crystal & space group & case & measured & theory & result \\
\hline
HgTe & P42/mnm & - & HgTe (F-43m): volume 34.01 Å³/atom (diffraction) & Stillinger-Weber (force field) & volume 36.3 Å³ per atom \\
N₂O & Pnma & at 4 GPa & - & HSE06+D3 & volume 12.4 Å³ per atom \\
Zr₆Al₂GaC₃ & C2/m & - & - & PBEsol & energy of formation -0.72 eV per atom \\
CaInAuAl & Cmc2₁ & - & - & HSE06 & density of states within about 0.2 eV of the Fermi level 0.234 states/eV per atom \\
MoTlOCl4 & C2 & +1.5% biaxial strain in the (100) plane & - & M05-2X & largest spin moment on one atom 0.912 μB \\
Nb₂GaSb₃ & P4̄m2 & - & - & r2SCAN & density 8.402 g/cm³; mean distance to the nearest neighbour 2.834 Å; lattice constant a 3.831 Å; lattice constant c 8.361 Å; mean distance from the Nb site to its 9 nearest neighbours 2.907 Å \\
RuNi₂Cu & P6̄m2 & - & - & r2SCAN & resistivity from phonons at 300 K (in the basal plane) 10.04 μΩ cm; resistivity from phonons at 300 K (along c) 9.348 μΩ cm; electron-phonon coupling constant λ 0.298; electrons' mean free path at 300 K 7.416 nm \\
ordered ReS₁.₂₅Se₀.₇₅ & P3m1 & - & - & HSE06+D3(BJ) & density of states within about 0.4 eV of the Fermi level 0.574 states/eV per atom \\